Ga₂NiFe₄ (R3̄m, #166) by r2SCAN -> ΔHf -0.16 eV atom⁻¹
TiRaLi₂Se₄ (I4̄2m, #121) by r2SCAN -> ΔHf -1.60 eV atom⁻¹
SiPd₂ (I4/mmm, #139) by LDA (remark: doubtful) -> avg. Fermi velocity vF 7.663 10⁵ m/s
Heusler SnCuNi₂ by LAK -> near-Fermi-level density of states (DOS, window half-width ≈ 0.2 eV) 0.557 states/eV per atom, avg. Fermi velocity vF 6.125 10⁵ m/s
Co₂W₅CrMo₄ (C2/m, #12), on the lattice of Mo4Mn5CrCo2 by r2SCAN -> Debye temperature from elastic wave velocities 490.4 K
Al₂Ga₂NP₃ (Cm, #8), -1% biaxial strain in the (100) plane by HSE06 -> computed minimum vertical band gap 1.136 eV, mh* (harmonic average over directions) 0.287 m_e, E_strain 2.700 meV/atom, average of the two in-plane principal stresses (tension taken as positive) -2.509 GPa
Sr2SI2 (R-3m) by SevenNet-0+D3(BJ) (machine-learned potential) -> GH 8.38 GPa, modulus of elasticity (Hill average) 21.95 GPa, elastic stiffness c11 42.01 GPa, elastic stiffness c12 15.20 GPa, elastic stiffness c13 10.46 GPa, elastic stiffness c33 24.22 GPa
Ti₂BiNaO₆ (R3, #146), +2.4% biaxial strain in the (0001) plane by PBEsol (remark: doubtful) -> mh* (harmonic average over directions) 7.355 m_e
TiZrCaBaO₆ (P4mm, #99) by SevenNet-0 (machine-learned potential) -> average volume per atom 14.4 Å^3/atom
PtCo₂V₃ (P4/mmm, #123) by RPA@r2SCAN -> ΔHf -0.24 eV atom⁻¹
TaNb₂TiSi₄ (Pmm2, #25) by PBEsol -> average volume per atom 15.3 Å^3/atom
Al₃Fe₅ (Im3̄m, #229), +2% biaxial strain in the (001) plane by MEAM (force field) -> average volume per atom 12.6 Å^3/atom
Pt5Ag3 (Amm2), +1% biaxial strain in the (001) plane by optPBE-vdW -> computed band gap Eg 0.00 eV
Nb₃SrBa₂O₉ (Cmmm, #65) by SevenNet-l3i5 (machine-learned potential) -> incompressibility 168 GPa
PtRhV₄ (F4̄3m, #216), +1.2% biaxial strain in the (001) plane by r2SCAN -> ρ 10.29 g/cc, average distance from each atom to its closest neighbor 2.544 Å, smallest first-neighbour distance of rhodium 2.810 Å, largest Rh–ligand distance in the first coordination shell 2.974 Å, strain along the (001) plane normal -1.345 %
ZrGe₂Si₃N₈ (Cc, #9) by r2SCAN (remark: doubtful: two programs disagree under PBEsol) -> electron effective mass 0.45 m_e
Fe₂La₂O₃S₂ (I4/mmm, #139), no spin by PBEsol -> lattice parameter a 3.883 Å, unit-cell parameter c 16.85 Å, ρ 6.557 g/cc, average distance from each atom to its closest neighbor 2.215 Å [experimental value: Fe2La2O3S2 (body-centred tetragonal layered oxychalcogenide, I4/mmm): a = 4.044, c = 17.895 Å (300 K, neutron powder diffraction)]
V4Pd4AgAu3 (C2) by r2SCAN (remark: doubtful: it includes the strain energy of another functional's geometry) -> ΔHf -0.11 eV atom⁻¹
Bi₂TeO₆ (Cmce, #64), at 6 GPa by PBEsol -> electron effective mass 0.46 m_e
Ga₃BN₃P (Cm, #8) by r2SCAN (remark: doubtful: the result may have an error that comes from the set-up or the analysis) -> average distance from the Ga site to its first coordination shell 1.988 Å
C₆H₁₀N₂O₄ (Ibam, #72), at 4.5 GPa by r2SCAN+D3(BJ) -> lattice parameter a 8.090 Å, lattice constant b 11.99 Å, unit-cell parameter c 6.291 Å, ρ 1.895 g/cc, average distance from each atom to its closest neighbor 1.123 Å, smallest first-neighbour distance of hydrogen 1.030 Å [experimental value: C6H10N2O4 (Ibam): a = 8.251, b = 12.409, c = 7.026 Å (293 K, diffraction, on the paper's own axes)]
InAl3As2P2 (P3m1) by DD-PBE0 -> computed minimum vertical band gap 2.238 eV
Ta₂MgS₄ (Imm2, #44), at 8 GPa by HSE06 -> computed minimum vertical band gap 0.924 eV
B2 TiRu (Pm-3m) by LDA -> average volume per atom 13.8 Å^3/atom [experimental value: volume = 14.42 Å³/atom (diffraction)]